Computed values

Q: What does HSE06 give for tetragonal Zn5OSe4 (space group I-4m2) (remark: without LO-TO splitting)?
A: The highest phonon wavenumber at q = 0 (without LO–TO splitting) is 368 1/cm.

Task: estimate the r2SCAN result for orthorhombic Ba4SeTe3 (space group Pmmm) (-2.4% biaxial strain parallel to (001)) (remark: without LO-TO splitting).
Answer: highest phonon wavenumber at q = 0 (without LO–TO splitting) 127 1/cm

Q: What does PBEsol give for tetragonal Zr2Hf2CN3 (space group P4mm) (remark: without LO-TO splitting)?
A: The highest phonon wavenumber at q = 0 (without LO–TO splitting) is 580 1/cm.

Task: estimate the LDA result for HfZr2Cu (space group P4/mmm) (+1.6% biaxial strain in the (001) plane) (remark: without LO-TO splitting).
Answer: highest phonon wavenumber at q = 0 (without LO–TO splitting) 185 1/cm

Task: estimate the r2SCAN result for beta-cristobalite SiO2 (space group I-42d) (shear strain of +1.2% between the [110] and [001] directions) (remark: without LO-TO splitting).
Answer: highest phonon wavenumber at q = 0 (without LO–TO splitting) 1138 1/cm
Measurements on unstrained SiO2 (rutile (stishovite), P42/mnm) find a highest zone-centre phonon of 967 cm⁻¹ (Raman scattering).

Q: What does PBEsol give for monoclinic Al4SrS7 (space group C2/c) ([010] axis strained uniaxially by -2%) (remark: without LO-TO splitting)?
A: The highest phonon wavenumber at q = 0 (without LO–TO splitting) is 520 1/cm.

Q: What does LDA give for tetragonal Al4PAs3 (space group I-42m) (remark: without LO-TO splitting)?
A: The highest phonon wavenumber at q = 0 (without LO–TO splitting) is 411 1/cm.

Task: estimate the PBEsol result for CuPt-ordered AlGaAs2 (remark: without LO-TO splitting).
Answer: highest phonon wavenumber at q = 0 (without LO–TO splitting) 358 1/cm

Task: estimate the r²SCAN+D3(BJ)-ATM result for Rb2AgRhH6 (space group P-3m1) (-4.5% biaxial strain in the (0001) plane, other dimensions held) (remark: without LO-TO splitting).
Answer: highest phonon wavenumber at q = 0 (without LO–TO splitting) 1856 1/cm

Q: What does PBEsol give for cubic BaF2 (remark: without LO-TO splitting)?
A: The highest phonon wavenumber at q = 0 (without LO–TO splitting) is 243 1/cm.
Experimentally, BaF2 (Fm-3m) has a highest zone-centre phonon of 240.9 cm⁻¹ (fluorite, single crystal, 300 K, Raman spectroscopy).

Q: What does HSE06 give for tetragonal ZnCu3Ag2 (space group P4/mmm) (remark: without LO-TO splitting)?
A: The highest phonon wavenumber at q = 0 (without LO–TO splitting) is 198 1/cm.

Q: What does MACE-MPA-0 (machine-learned potential) give for trigonal Ga3BN2P2 (space group P3m1) (remark: without LO-TO splitting)?
A: The highest phonon wavenumber at q = 0 (without LO–TO splitting) is 550 1/cm.

Task: estimate the PBEsol result for tetragonal RhZrTi2 (space group P4/mmm) (remark: without LO-TO splitting).
Answer: highest phonon wavenumber at q = 0 (without LO–TO splitting) 251 1/cm

Task: estimate the r2SCAN result for tetragonal InZrSc (space group I4mm) (remark: without LO-TO splitting).
Answer: highest phonon wavenumber at q = 0 (without LO–TO splitting) 227 1/cm

Task: estimate the PET-OMat-S (machine-learned potential) result for TaVIr2O8 (space group Immm) (+0.5% biaxial strain in the (001) plane) (remark: without LO-TO splitting).
Answer: highest phonon wavenumber at q = 0 (without LO–TO splitting) 789 1/cm

Q: What does MACE-MPA-0 (machine-learned potential) give for LaScSbTe (space group R3m) (remark: without LO-TO splitting)?
A: The highest phonon wavenumber at q = 0 (without LO–TO splitting) is 171 1/cm.

Q: What does SevenNet-0 (machine-learned potential) give for hexagonal Al3Ga2PdMg3 (space group P-62m) (remark: without LO-TO splitting)?
A: The highest phonon wavenumber at q = 0 (without LO–TO splitting) is 266 1/cm.

Q: What does SOGGA give for tetragonal Ag2BaBr8 (space group I422) (remark: without LO-TO splitting)?
A: The highest phonon wavenumber at q = 0 (without LO–TO splitting) is 215 1/cm.

Task: estimate the rev-vdW-DF2 result for tetragonal In2Hg2Sr (space group I4/mmm) (remark: without LO-TO splitting).
Answer: highest phonon wavenumber at q = 0 (without LO–TO splitting) 122 1/cm

Q: What does PBEsol give for rhombohedral IrSrGe2 (space group R-3m) (+2.25% biaxial strain parallel to (0001)) (remark: without LO-TO splitting)?
A: The highest phonon wavenumber at q = 0 (without LO–TO splitting) is 183 1/cm.

Task: estimate the MACE-MPA-0 (machine-learned potential) result for monoclinic Ag3Pd2 (space group C2/m) (remark: without LO-TO splitting).
Answer: highest phonon wavenumber at q = 0 (without LO–TO splitting) 158 1/cm

Task: estimate the PET-MAD-S 1.6 (machine-learned potential) result for orthorhombic Sn4SSe3 (space group Pmmm) (keeping the Pb4SSe3 lattice) (remark: without LO-TO splitting).
Answer: highest phonon wavenumber at q = 0 (without LO–TO splitting) 148 1/cm

Task: estimate the PET-OMAD-S (machine-learned potential) result for pseudowollastonite-type SrSiO3 (+0.8% biaxial strain parallel to (100)) (remark: without LO-TO splitting).
Answer: highest phonon wavenumber at q = 0 (without LO–TO splitting) 1103 1/cm

Q: What does r2SCAN give for rhombohedral Al2Ga2P3Sb (space group R3m) (shear strain of +6.75% between the [0001] and [1-100] directions) (remark: without LO-TO splitting)?
A: The highest phonon wavenumber at q = 0 (without LO–TO splitting) is 445 1/cm.